| formula | space group | system | theory | remark | result | observed |
|---|---|---|---|---|---|---|
| Sn3GeS4 | Cm | - | HSE06@PBE | - | theoretical minimum direct band gap 1.501 eV | Ge0.25Sn0.75S (Pnma): smallest direct gap = 1.31 eV (nanostructure, diffuse reflectance) |
| Na6SiWO8 | P2 | - | PBEsol | - | volume 11.7 Å^3/atom | - |
| hexagonal CrSi2 | - | +1.2% uniaxial strain along [0001] | r2SCAN | - | theoretical minimum direct band gap 0.815 eV | unstrained CrSi2 (P6222): smallest direct gap = 0.67 eV (optical absorption) |
| YNbSe2Te2 | P-6m2 | at 6 GPa | LDA | - | density of states within about 0.2 eV of the Fermi energy 0.929 states/eV per atom | - |
| sulvanite-type Cu3TaSe4 | - | - | PET-MAD-S 1.6 (machine-learned potential) | - | volume 22.8 Å^3/atom | - |
| Cd2ZnSe3 | I-4m2 | +2% biaxial strain in the (001) plane | r2SCAN | - | volume 27.0 Å^3/atom | - |
| Hf3SSe5 | R3 | +1% biaxial strain in the (0001) plane, other dimensions held | LDA | - | electron effective mass m* 0.50 m0 | - |
| GeTi2C2Sn | P3m1 | - | PBEsol | - | density of states within about 0.2 eV of the Fermi energy 0.459 states/eV per atom | - |
| WMoS4 | P-6m2 | +1% biaxial strain in the (0001) plane | PBE+D3(BJ) | - | cell parameter a 3.183 angstrom; c lattice constant 12.05 angstrom; theoretical density 6.407 g cm⁻³; nearest-neighbor distance averaged over all atoms 2.410 angstrom; smallest first-neighbour distance of molybdenum 2.407 angstrom; d_max from Mo to its first coordination shell 2.407 angstrom | - |
| Ca2TiSnO6 | Fm-3m | - | AM05 | doubtful | hole eff. mass (directional harmonic avg.) 1.125 m0 | - |
| HfSnO4 | Cmmm | +2% biaxial strain in the (001) plane | r2SCAN | - | mean electronic dielectric constant ε_∞ 4.271 | - |
| Zr6AgGa2 | P-62m | - | SevenNet-0 (machine-learned potential) | - | G_VRH 11.13 GPa; E_VRH 32.21 GPa; elastic modulus C11 113.5 GPa; elastic modulus C12 95.84 GPa; elastic modulus C13 96.46 GPa; elastic modulus C33 104.2 GPa | - |